DFT results

GaY (space group Cmcm, no. 63) by r2SCAN+rVV10 => formation energy -0.77 eV per atom [experiment: formation enthalpy = -140 kJ/mol (powder, high-temperature direct synthesis calorimetry)]
osmium digermanide (OsGe2) (space group C2/m, no. 12), using the r²SCAN-relaxed structure by RPA => formation energy -0.07 eV per atom
Ba4Ru3O10 (space group Cmce) by r2SCAN+D4 => formation energy -2.20 eV per atom
tetragonal BiOCl (space group P4/nmm) by rev-vdW-DF2 => formation energy -1.43 eV per atom [experiment: formation enthalpy = -87.3 kcal/mol, or -1.26 eV/atom (298 K)]
antifluorite dirubidium sulfide (space group Fm-3m, no. 225) by r²SCAN => formation energy -1.21 eV per atom [experiment: formation enthalpy = -360.7 kJ/mol]
hexagonal lanthanum(III) oxide by vdW-DF3-opt2 => formation energy -3.63 eV per atom [experiment: formation enthalpy = -1793 kJ/mol (298 K, combustion calorimetry)]
dinickel boride (Ni2B) (space group I4/mcm, no. 140) by r2SCAN+D3 => formation energy -0.30 eV per atom [experiment: formation enthalpy = -63.8 kJ/mol (tetragonal, 298 K)]
Cu2CsI3 (space group Cmcm, no. 63) by MS2 => formation energy -0.60 eV per atom
chalcopyrite CuGaSe2 (space group I-42d) by vdW-DF2 => formation energy -0.49 eV per atom [experiment: formation enthalpy = -316.6 kJ/mol]
Rb4GeP4Se12 (space group Pca21, no. 29) by GGA-PBE => formation energy -0.56 eV per atom
trimagnesium diantimonide (Mg3Sb2) (space group P-3m1, no. 164) by BEEF-vdW => formation energy -0.35 eV per atom [experiment: formation enthalpy = -68 kcal/mol]
LaSbS2Br2 (space group P21/c, no. 14) by GGA-PBE => formation energy -1.33 eV per atom
Lu5Ge3 (space group P63/mcm) by MACE-MPA-0 (a learned potential that was trained on PBE), at its own relaxed structure and not DFT's => formation energy -0.81 eV per atom [experiment: formation enthalpy = -744.8 kJ/mol (298.15 K)]
CdI2-type titanium(II) chloride by RPBE => formation energy -1.39 eV per atom [experiment: formation enthalpy = -513.8 kJ/mol (298 K)]
NiYC2 (space group Amm2, no. 38) by LAK => formation energy -0.29 eV per atom
Ba3Ho2P4S16 (space group Pbcn) by vdW-DF3-opt2 => formation energy -1.25 eV per atom